- TiSeTe (C2/m): r2SCAN+rVV10 formation energy -1.08 eV/atom
- HNaTe (P2₁/m): r2SCAN+D3(BJ) formation energy -0.50 eV/atom
- AlSi₂Zr₂ (Immm): WC (remark: doubtful: it includes the strain energy of another functional's geometry) formation energy -0.80 eV/atom
- CaLaSi₄ (P6/mmm): r2SCAN-L formation energy -0.45 eV/atom
- RuV₄W (Cmmm): r2SCAN+D3(BJ) formation energy -0.26 eV/atom
- HgS₃Zn₂ (P6₃mc): PBEsol formation energy -0.59 eV/atom
- AsGaGeTe (P3m1): TM (remark: doubtful: it includes the strain energy of another functional's geometry) formation energy -0.13 eV/atom
- Ga₂LaTi₂ (I4/mmm): r2SCAN+rVV10 formation energy -0.47 eV/atom
- GeLaRhY (Amm2): HSE06 formation energy -0.98 eV/atom
- sodium metaborate (Cc): r2SCAN formation energy -2.39 eV/atom [experimental value: NaBO2 (R-3c): formation enthalpy = -977 kJ/mol (298 K)]
- AgPt₂Ti (I4/mmm): HSE06 formation energy -0.71 eV/atom
- BeGePAs (Cc): LDA formation energy -0.23 eV/atom
- Al₂As₂InSb (Pm): rSCAN (remark: doubtful: it includes the strain energy of another functional's geometry) formation energy -0.41 eV/atom
- ClS₃Tl (R3m): PBEsol formation energy -0.02 eV/atom
- ZrAuGa2 (P4/mmm): OFR2 formation energy -0.55 eV/atom
- CuSi₂Ta (P4/nmm): LDA (remark: doubtful: it includes the strain energy of another functional's geometry) formation energy -0.42 eV/atom
- BaTaNbO6 (Cm): PBEsol formation energy -2.96 eV/atom
- B1 gallium nitride: vdW-DF3-opt2 formation energy -0.14 eV/atom [experimental value: GaN (P63mc): formation enthalpy = -100 kJ/mol]
- Cd₅Se₄Te₂Zn (P3m1): r2SCAN+rVV10 formation energy -0.63 eV/atom
- As₂GaIn₅N₄ (P1): vdW-DF2 (remark: doubtful: it includes the strain energy of another functional's geometry) formation energy 0.18 eV/atom
- α-PbO2 (Pbcn): r2SCAN formation energy -0.97 eV/atom [experimental value: formation enthalpy = -265.95 kJ/mol (α (columbite type))]
- Mo₂ReS₅Te (Cm): rVV10 formation energy -0.65 eV/atom
- GaLiSSe (I2₁2₁2₁): PBEsol formation energy -0.97 eV/atom
- GaSn₂Zr (I4/mmm): r2SCAN+D3(BJ)-ATM formation energy -0.23 eV/atom
- CdHg₃SSe₂Te (Cm): PBEsol formation energy -0.27 eV/atom
- AlCTi₂ (R3̄m): WC formation energy -0.75 eV/atom
- AgAu (P4/nmm): LAK formation energy -0.05 eV/atom [experimental value: Ag0.5Au0.5 (alloy, Fm-3m): formation enthalpy = -0.95 kcal/mol (solid solution)]
- S₃Se₂TeTi₃ (P3m1): rVV10 formation energy -1.05 eV/atom
- stannite Cu₂GeTe₄Zn: MACE-MPA-0 (machine-learned potential) formation energy -0.21 eV/atom
- Au₃MgTi₂ (P4/mmm): PBEsol formation energy -0.46 eV/atom
- As₄OsSi₄ (P1): PBEsol formation energy -0.17 eV/atom
- Cd₃Se₄Zn (R3m): PET-OMat-S (machine-learned potential) formation energy -0.63 eV/atom